DFT results

Within r2SCANh, Ru2Sn in Pnma is found to have a volume per atom of 15.5 Å3/atom.

As measured, MgFe2O4 (P4122) has a volume of 9.98 Å³/atom (diffraction). Within r2SCAN+U, MgFe2O4 in Imma is found to have a volume per atom of 10.5 Å3/atom.

Within r2SCAN, Ca2CuAg in Amm2 is found to have a volume per atom of 25.3 Å3/atom.

CaPd4Sn2 in P42/mnm, tetragonal was studied in r2SCAN, where its volume per atom equals 19.5 Å3/atom.

BiO2Sm2 in I4/mmm, tetragonal was studied in r2SCAN, where its volume per atom equals 21.5 Å3/atom.

Within r2SCAN, C5Ti4W in C2/m, monoclinic is found to have a volume per atom of 10.1 Å3/atom.

Mg3Pt5 in Cmmm was studied in r2SCAN+rVV10, where its volume per atom equals 15.2 Å3/atom.

Experimentally, CaSc2O4 (Pnma) has a volume of 11.80 Å³/atom (diffraction). Within r2SCAN, CaSc2O4 in Pnma is found to have a volume per atom of 11.7 Å3/atom.

AgHgSe3Tl in Cm, monoclinic was studied in HSE06, where its volume per atom equals 29.4 Å3/atom.

MoNi15Si24 in P3m1, trigonal was studied in r2SCAN, where its volume per atom equals 13.1 Å3/atom.

ordered Hg0.2Cd0.8O in I4/m, tetragonal was studied in r2SCAN, where its volume per atom equals 13.3 Å3/atom.

Al24GaIn7P32 in P-43m, cubic was studied in r2SCANh, where its volume per atom equals 21.5 Å3/atom.

Within r2SCAN+rVV10, N4Sc5Zr in C2/m, monoclinic is found to have a volume per atom of 14.0 Å3/atom.

AsHf2Ni in P21/m, monoclinic was studied in r2SCAN, where its volume per atom equals 17.0 Å3/atom.

Within r2SCAN+rVV10, ordered Cd0.75Zn0.25Te in I-42m, tetragonal is found to have a volume per atom of 32.8 Å3/atom.

Within r2SCAN+rVV10, Sb2Sc5Se in Pnma, orthorhombic is found to have a volume per atom of 21.7 Å3/atom.

Within r2SCANh, Y7IrV8O32 in I-4 is found to have a volume per atom of 11.6 Å3/atom.

Within r2SCAN, Co2RuSn2 in Pmma, orthorhombic is found to have a volume per atom of 15.8 Å3/atom.

Within HSEsol, ordered Ba1.875Sr0.125SnTe3 in P1, triclinic is found to have a volume per atom of 39.1 Å3/atom.

When In2Se3 (R-3m) is measured, the volume is 27.85 Å³/atom (diffraction). In2Se3 in P-3m1, trigonal was studied in r2SCAN+rVV10, where its volume per atom equals 25.9 Å3/atom.

NbPt8 in I4/mmm, tetragonal was studied in r2SCAN, where its volume per atom equals 15.4 Å3/atom.

Within r2SCAN, Al4C4Zr in P-3m1, trigonal is found to have a volume per atom of 11.8 Å3/atom.

Within r2SCAN, CoFe4V in P4/mmm, tetragonal is found to have a volume per atom of 11.8 Å3/atom.

Measurements on NiTi (P-3) find a volume of 13.66 Å³/atom (diffraction). Within r2SCAN, R-phase NiTi in P-3, trigonal is found to have a volume per atom of 13.3 Å3/atom.

Within r2SCAN, Ga2SZr4 in Pbam, orthorhombic is found to have a volume per atom of 20.8 Å3/atom.

Measurements on MgMoO4 (C2/m) find a volume of 13.23 Å³/atom (293 K, diffraction). wolframite-type MgMoO4 was studied in r2SCAN, where its volume per atom equals 10.8 Å3/atom.

In the lab, K2AgNbS4 (Fddd) shows a volume of 27.62 Å³/atom (diffraction). Within r2SCAN, K2AgNbS4 in Fddd is found to have a volume per atom of 28.0 Å3/atom.

Within r2SCAN+U, CrLi4O4 in Cmcm, orthorhombic is found to have a volume per atom of 9.6 Å3/atom.

Within r2SCANh, Ba8BeO24Zn15 in Fmm2, orthorhombic is found to have a volume per atom of 13.1 Å3/atom.

Within r2SCAN+rVV10, In4Sb3Se in I-42m, tetragonal is found to have a volume per atom of 34.5 Å3/atom.

In the lab, BaIrO3 (Pm-3m) shows a volume of 13.79 Å³/atom (diffraction). Within r2SCAN, BaIrO3 in Cmcm is found to have a volume per atom of 13.7 Å3/atom.

Within r2SCAN, Al4C5Ti2 in R-3m, rhombohedral is found to have a volume per atom of 10.9 Å3/atom.